DFT results

- Tb2Cu2Te (space group P-6m2): r²SCAN formation energy -0.80 eV per atom
- HgSO4 (space group Pmn21): HSE06+D3 formation energy -1.12 eV per atom; vs experiment: formation enthalpy -707.5 kJ/mol (298 K)
- Th2COSe (space group P3m1): r²SCAN+rVV10 formation energy -2.20 eV per atom
- L12 GaPt$_3$: r²SCAN formation energy -0.46 eV per atom; vs experiment: formation enthalpy -165 kJ/mol (powder, direct synthesis calorimetry at 1373 K)